## AgAuTe4 (space group P2/c, no. 13)
PBEsol, Reuss's bound at 300 K, on the crystal relaxed again in that results
bulk modulus: 32 GPa
experiment: bulk modulus 41.1 GPa (low-pressure monoclinic P2/c, single crystal, 300 K, high-pressure XRD)